First-principles data

Al7As4Sb3 (Imm2) by optB86b-vdW → calculated widest gap near the Fermi level 0.814 eV, calculated gap between filled and empty levels 0.814 eV [measured: Al7As4Sb3 (alloy, F-43m): band gap = 1.64 eV (film, photocurrent spectrum)]